First-principles data

At the rSCAN level, CuAu-ordered InGaP2 (P-4m2) (-1% biaxial strain in the (001) plane) shows a calculated minimum direct band gap of 1.389 eV. Measurements on unstrained Ga0.5In0.5P (alloy, F-43m) find a band gap of 1.9 eV (298 K, direct, random alloy (disordered Ga/In)).
According to LDA, B3 aluminium phosphide (+2.4% uniaxial strain parallel to [001]) has a volume per atom of 20.2 Å³ per atom.
According to revPBE+D3(BJ), rhombohedral ordered In0.5Al0.5N (R3m) has an electron band mass of 0.14 m_0.
According to PET-OMat-S (machine-learned potential), trigonal AuCu2In (P3m1) (remark: doubtful: it relaxed to a cell whose proportions differ from the given one's by over 8%; without LO-TO splitting) has a top zone-centre optical mode of 217 cm^-1.
According to PBEsol, hexagonal ordered Cd0.5Zn0.5S (P63mc) (constrained to the HgZnS2 lattice) has a hole conductivity effective mass (directional harmonic mean) of 0.368 m_0.
At the revPBE level, cubic molybdenum (Im-3m) shows a DOS near E_F (about ±0.4 eV) of 0.640 states/eV per atom.
At the PW91 level, rhombohedral MgAg (R-3m) shows a DOS near E_F (about ±0.4 eV) of 0.287 states/eV per atom.
At the PBEsol level, tetragonal ordered Ga0.25Al0.75N (I-42m) ((100) in-plane biaxial strain of -3%) shows a bulk modulus of 222 GPa.
At the r²SCAN level, β-brass (CuZn) ((111) in-plane biaxial strain of -1%) shows a DOS near E_F (about ±0.2 eV) of 0.231 states/eV per atom, an average Fermi velocity of 13.47 10⁵ m/s, a ħω_p (directional average) of 9.953 eV, an intraband plasma energy for polarisation parallel to the basal plane of 9.970 eV, a Drude ħω_p (c-axis component) of 9.919 eV and a direction-averaged ρλ of 7.034 10⁻¹⁶ Ω m².
At the PBEsol level, CaMg2N2 (P-3m1) (-1.6% biaxial strain in the (0001) plane) shows a lattice parameter a of 3.470 Å, a cell length c of 6.104 Å, a mass density of 3.045 g/cc, a mean nearest-neighbor separation of 2.181 Å, a shortest center-to-vertex distance in the Ca coordination polyhedron of 2.568 Å and a maximum first-shell Ca–neighbour separation r_max of 2.568 Å. In the lab, unstrained CaMg2N2 (P-3m1) shows a = 3.54, c = 6.091 Å.
At the B3LYP level, rock-salt magnesia shows a calculated minimum direct band gap of 6.941 eV. Measurements on it find a band gap of 7.8 eV.
At the r²SCAN level, Ba3MgS4 (Pm-3m) shows a hole conductivity effective mass (directional harmonic mean) of 0.553 m_0.
At the SevenNet-l3i5 (machine-learned potential) level, cubic Ta3AlC (Pm-3m) shows a volume per atom of 15.5 Å³ per atom.
According to GFN1-xTB (tight binding), zinc-blende SiGe (F-43m) (at 1 GPa) has a hole conductivity effective mass (directional harmonic mean) of 0.212 m_0.
According to GLLB-SC, MgGeN2 (R-3m) (+3% biaxial strain in the (0001) plane) has an electron band mass of 0.21 m_0.
According to AM05, kotulskite (PdTe) (P63/mmc) has a DOS near E_F (about ±0.2 eV) of 0.534 states/eV per atom.
At the PBEsol level, trigonal ordered Ga0.5Al0.5N (P3m1) ((0001) in-plane biaxial strain of +2%) (remark: without LO-TO splitting) shows a top zone-centre optical mode of 684 cm^-1.
At the HSE06 level, Janus SnSSe (P3m1) (+3% biaxial strain in the (0001) plane, other dimensions held) shows a calculated E_g of 1.41 eV. Experiment gives SnSSe (alloy, P-3m1) a band gap of 1.59 eV (nanostructure, diffuse reflectance).
According to r²SCAN, trigonal copper dialuminide (P-3m1) has a room-temperature resistivity of 4.9 μΩ·cm. In the lab, CuAl2 (θ, body-centred tetragonal, I4/mcm) shows a resistivity of 7 μΩ cm (293 K).
According to PW91, trigonal HfMoCN (P3m1) has a DOS near E_F (about ±0.2 eV) of 0.368 states/eV per atom and an average Fermi velocity of 3.486 10⁵ m/s.
At the mBJ level, tetragonal ZnInGaSe4 (I-4) shows a hole conductivity effective mass (directional harmonic mean) of 0.405 m_0.
According to PBEsol, trigonal lithium zirconium nitride (P-3m1) (+2% [11-20] uniaxial strain, lateral dimensions fixed) has a mean nearest-neighbor separation of 2.106 Å, a shortest center-to-vertex distance in the N coordination polyhedron of 2.074 Å and a maximum first-shell N–neighbour separation r_max of 2.253 Å.
According to PBEsol+D3(BJ), AlBAs2 (R3m) has a volume per atom of 17.7 Å³ per atom.
According to r²SCAN, face-centered cubic gold ((001) in-plane biaxial strain of -2%) (remark: doubtful) has an energy difference ΔE with respect to the unstrained lattice of 2.521 meV atom⁻¹.